Simulation summary

With DFT (r2SCAN), we obtain for ordered CuTe₀.₅Se₀.₅ (R3m) a volume of 22.4 Å³ per atom.

With r2SCAN+U, we obtain for Sr2PuRuO6 (P21/c) a volume of 13.9 Å³ per atom.

Calculations on Ba₄AuIn₃ (P4/mmm) with DFT (r2SCAN) yield a volume of 37.0 Å³ per atom.

With r2SCAN+rVV10, we obtain for RbBi₃S₅ (Pnma) a volume of 28.0 Å³ per atom. In the lab, RbBi3S5 (Pnnm) shows a volume of 27.56 Å³/atom (diffraction).

With r2SCAN+U, we obtain for Ca₂Cu(Te₂O₄F₂)(TeO₃)₂ (P-1) a volume of 16.4 Å³ per atom.

With r2SCAN+rVV10, we obtain for RbCaHgBr₅ (C2/c) a volume of 35.4 Å³ per atom.

Calculations on Sc₂MgPt₃ (P4/mmm) with DFT (r2SCAN) yield a volume of 17.0 Å³ per atom.

With DFT (r2SCAN), we obtain for Ca₃CuAu₆Ge₄ (Imm2) a volume of 19.5 Å³ per atom.

With DFT (r2SCAN), we obtain for ZrNi₄B₄ (P4₂/nmc) a volume of 9.4 Å³ per atom.

With DFT (r2SCAN), we obtain for Y₂RhGe (P2₁/m) a volume of 22.3 Å³ per atom.

With DFT (r2SCAN), we obtain for Mg₂Au₅ (C2/c) a volume of 17.4 Å³ per atom.

Calculations on C₁₅H₁₄ClN₃O₅ (P-1) with r2SCAN+rVV10 yield a volume of 9.4 Å³ per atom.

Calculations on CaLaCoNbO₆ (Pc) with r2SCAN+U yield a volume of 12.4 Å³ per atom.

Calculations on Sn₄Bi (P2₁/c) with r2SCAN+rVV10 yield a volume of 28.6 Å³ per atom.

With DFT (r2SCAN), we obtain for Ti2FeGe2 (C2/m) a volume of 15.1 Å³ per atom.

Calculations on Ca₂MnGa₃ (Cmcm) with DFT (r2SCAN) yield a volume of 20.1 Å³ per atom.

Calculations on ordered LaPt₂As₀.₅P₁.₅ (P-4m2) with DFT (r2SCAN) yield a volume of 18.5 Å³ per atom.

With r2SCAN+rVV10, we obtain for LiMgBr₃ (C2/m) a volume of 24.2 Å³ per atom.

Calculations on Y₂RhIrAl (Imm2) with DFT (r2SCAN) yield a volume of 20.1 Å³ per atom.

Calculations on MnPt₃ (Cmmm) with DFT (r2SCAN) yield a volume of 15.1 Å³ per atom. Experimentally, MnPt3 (Pm-3m) has a volume of 14.80 Å³/atom (diffraction).

Calculations on Ba₆Pd₂PtAu (R3) with DFT (r2SCAN) yield a volume of 40.8 Å³ per atom.

Calculations on K₆O₃Cl (P2₁/m) with r2SCAN+rVV10 yield a volume of 23.0 Å³ per atom.

With r2SCAN+U, we obtain for Ca2NiCoO6 (I4/m) a volume of 10.4 Å³ per atom.

With DFT (r2SCAN), we obtain for Ti₂Mn₅AlB₂ (P4/mbm) a volume of 11.6 Å³ per atom.

Calculations on CoInAs (Pmn2₁) with DFT (r2SCAN) yield a volume of 19.0 Å³ per atom.

Calculations on CaAlNbO5 (C2/c) with DFT (r2SCAN) yield a volume of 12.6 Å³ per atom.

With r2SCAN+rVV10, we obtain for C₃₂H₂₈Cl₄CuN₆O₂ (P-1) a volume of 10.5 Å³ per atom.

Calculations on Y₇Pt₂S₂ (Imm2) with DFT (r2SCAN) yield a volume of 24.6 Å³ per atom.

Calculations on Rb₃Ru₂Br₉ (P6₃/mmc) with r2SCAN+rVV10 yield a volume of 29.7 Å³ per atom.

With DFT (r2SCAN), we obtain for Cr₂MnSi (Immm) a volume of 11.3 Å³ per atom.

Calculations on Ra₂LuPoO₆ (Fm-3m) with DFT (r2SCAN) yield a volume of 16.4 Å³ per atom.

With r2SCAN+rVV10, we obtain for Rb₂ThI₄Cl₂ (C2/m) a volume of 40.2 Å³ per atom.